Simulation summary

Q: What does rVV10 give for ordered CdS0.5Se0.25Te0.25 [Amm2] (remark: doubtful: it includes the strain energy of another functional's geometry)?
A: The energy of formation is -0.6 eV/atom.

Q: What does rSCAN give for CoNb3Ru2Si3 [Amm2] (remark: doubtful: it includes the strain energy of another functional's geometry)?
A: The energy of formation is -0.6 eV/atom.

Task: estimate the r2SCAN result for Bi2Ti [I4/mcm].
Answer: energy of formation -0.2 eV/atom

Task: estimate the r2SCAN result for Pd4Se5S3 [R3].
Answer: energy of formation -0.3 eV/atom

Q: What does PBEsol give for Co5Mn4Ni [P4/mmm]?
A: The energy of formation is 0.1 eV/atom.

Q: What does LDA give for B6Ni3Y2 [Cmmm] (remark: doubtful: it includes the strain energy of another functional's geometry)?
A: The energy of formation is -0.6 eV/atom.

Task: estimate the PET-OMat-S (machine-learned potential) result for CoPtPdNi [I-4m2].
Answer: energy of formation 0.0 eV/atom

Task: estimate the BEEF-vdW result for gamma-O3W (remark: doubtful: it includes the strain energy of another functional's geometry).
Answer: energy of formation -2.2 eV/atom
In the lab, it shows a formation enthalpy of -842.9 kJ/mol.

Task: estimate the r2SCAN result for AgF4Pd [P21/c].
Answer: energy of formation -1.4 eV/atom

Q: What does rVV10 give for a sheet of InGaTe2 [P-3m1] (1 layer)?
A: The energy of formation is -0.2 eV/atom.

Task: estimate the SevenNet-l3i5 (machine-learned potential) result for AgAuAl2O4 [C2/m].
Answer: energy of formation -1.9 eV/atom

Q: What does SG4 give for PtCuAl4 [C2/m] (remark: doubtful: it includes the strain energy of another functional's geometry)?
A: The energy of formation is -0.5 eV/atom.

Task: estimate the r2SCAN result for SrV2O6 [C2/m].
Answer: energy of formation -2.8 eV/atom

Q: What does LDA give for GePdTi [P63mc] (remark: doubtful: it includes the strain energy of another functional's geometry)?
A: The energy of formation is -0.7 eV/atom.

Task: estimate the r²SCAN+SOC result for Ag2Au2La [I4/mmm] (remark: doubtful: it includes the strain energy of another functional's geometry).
Answer: energy of formation -0.5 eV/atom

Q: What does HSE06+D3(BJ) give for a 2D sheet of Nb3S4 [P-3m1] (1 layer) (remark: doubtful: it includes the strain energy of another functional's geometry)?
A: The energy of formation is -1.3 eV/atom.

Task: estimate the r²SCAN+D3(BJ) result for Hf3SSe2Te3 [R3].
Answer: energy of formation -1.3 eV/atom

Task: estimate the PET-OMat-S (machine-learned potential) result for Mg4ScSe5 [I4/mmm].
Answer: energy of formation -1.3 eV/atom

Task: estimate the PBEsol result for Co2N [P-31m].
Answer: energy of formation 0.0 eV/atom

Q: What does LDA give for Ge2LaRu2 [I4/mmm] (remark: doubtful: it includes the strain energy of another functional's geometry)?
A: The energy of formation is -0.7 eV/atom.

Task: estimate the r²SCAN+rVV10 result for C2HfMo2N2Ta [C2/m] (remark: doubtful: it includes the strain energy of another functional's geometry).
Answer: energy of formation -0.7 eV/atom

Q: What does rVV10 give for PbAtI [Cm]?
A: The energy of formation is -0.8 eV/atom.

Task: estimate the HSE06 result for chalcopyrite AgAlS2 [I-42d].
Answer: energy of formation -0.9 eV/atom

Task: estimate the WC result for Y8CoAg2 [C2/m].
Answer: energy of formation -0.2 eV/atom